First-principles data

Formula & Space group & Case & Functional & Result & experiment \\
\hline
rock-salt ScN & Fm-3m & at 2 GPa & r²SCAN & calculated E_g^dir 1.275 eV & ScN (rock-salt, Fm-3m) at ambient pressure: smallest direct gap 2.1 eV \\
graphite (C) & P6_3/mmc, No. 194 & +1% biaxial strain in the (0001) plane & rev-vdW-DF2 & volume 9 Å3/atom & unstrained C (P63/mmc): volume 8.82 Å³/atom (diffraction) \\
AlSb & F-43m & - & mBJ & hole conductivity effective mass (directional harmonic mean) 0.233 m_e & hole mass 0.4 m_e (mean value) \\
intermetallic TiNbMo2 & Fm-3m, No. 225 & - & MACE-MPA-0 (machine-learned potential) & volume 17 Å3/atom & - \\
GaAs (gallium arsenide) & - & at 4 GPa & r2SCAN+rVV10 & volume 21 Å3/atom & GaAs (F-43m) at ambient pressure: volume 22.59 Å³/atom (diffraction) \\
intermetallic NiAgCu2 & I4/mmm, No. 139 & - & MACE-MPA-0 (machine-learned potential) & G_VRH 44.03 GPa; E_Hill 118.7 GPa; elastic stiffness constant C11 156.2 GPa; elastic stiffness constant C12 115.4 GPa; elastic stiffness constant C13 116.6 GPa; elastic stiffness constant C33 164.9 GPa & - \\
InAl2N3 (indium aluminum nitride) & P3m1, No. 156 & - & PBEsol on HSE06 bands + SOC & μ_n (directional avg., T = 300 K) 788.0 cm2/V·s; basal-plane component of the electron mobility tensor at room temperature 718.3 cm2/V·s; μ_e,∥c (300 K) 927.6 cm2/V·s; average electron mobility in the strained plane at room temperature 718.3 cm2/V·s; μ_n (300 K, normal to strain plane) 927.6 cm2/V·s; μ_p at room temperature (isotropic average) 26.28 cm2/V·s & - \\
intermetallic MgLi2In & Fm-3m, No. 225 & on the lattice of MgAg2In & LDA & electronic density of states near the Fermi level (within about 0.2 eV) 0.294 states/eV per atom; Fermi velocity averaged over the Fermi surface 10.14 10⁵ m/s & - \\